DFT results

According to PBE+D3(BJ), Li2HOCl [#62] has a cell volume per atom of 14.6 Å³ per atom.
According to r²SCAN, Sr2CaMoO6 [#225] has a cell volume per atom of 14.1 Å³ per atom. In the lab, Sr2CaMoO6 (P21/c) shows a volume of 13.79 Å³/atom (diffraction).
At the MACE-MPA-0 (machine-learned potential) level, PbSiO3 (lead metasilicate) [#221] shows a ΔE_f of -1.88 eV/atom. Experimentally, PbSiO3 (alamosite, P2/c) has a formation enthalpy of -273.83 kcal/mol, or -2.3749 eV/atom.
At the PET-OMat-S (machine-learned potential) level, WMoN3F3 [Cm] (-2.4% biaxial strain in the (100) plane) shows a total energy per atom referenced to zero strain of 13.46 meV/atom and an average in-plane normal stress (+ tensile, − compressive) of -6.037 GPa.
According to GGA-PBE, Ge2STe [#8] has a cell volume per atom of 25.1 Å³ per atom.
According to SevenNet-l3i5 (machine-learned potential), NbTaC [#156] has a frequency of the lowest Γ-point optical mode (negative values denote imaginary frequencies) of 148.4 1/cm.
At the GGA-PBE level, MnP-type FeP [Pnma] shows a density of 6.353 g/cm³, an average nearest-neighbour interatomic distance of 2.227 Å, a unit-cell edge length a of 5.159 Å, a b of 3.048 Å, a unit-cell edge length c of 5.771 Å and a ⟨d⟩ from the P site to its 6 NNs of 2.289 Å. Experiment gives it a density of 6.07 g/cm³ (orthorhombic) and a = 5.197, b = 3.099, c = 5.794 Å (orthorhombic MnP-type, 300 K, Pnma setting, diffraction, on the paper's own axes).
According to r²SCAN, RuSi2 [#225] (keeping the CoSi2 lattice) has a frequency of the lowest Γ-point optical mode (negative values denote imaginary frequencies) of 388.2 1/cm.
According to vdW-DF-C09, FeAu2Ni [P4/mmm] (remark: not the ground state; doubtful: it includes the strain energy of another functional's geometry) has a ΔE_f of 0.20 eV/atom.
According to r²SCAN, LiNbO3 (lithium niobate) [#63] has a calculated E_g (direct) of 3.865 eV. Measurements on LiNbO3 (R3c) find a smallest direct gap of 4.0 eV (single crystal, 298 K, direct transition).
According to GGA-PBEsol, MoWO5 [#38] has a density of 6.550 g/cm³, an average nearest-neighbour interatomic distance of 1.892 Å, a unit-cell edge length a of 3.780 Å, a b of 3.719 Å, a unit-cell edge length c of 12.98 Å and a ⟨d⟩ from the Mo site to its 5 NNs of 1.921 Å.
At the GGA-PBE level, Co4GeSi3 [#146] shows a cell volume per atom of 11.3 Å³ per atom.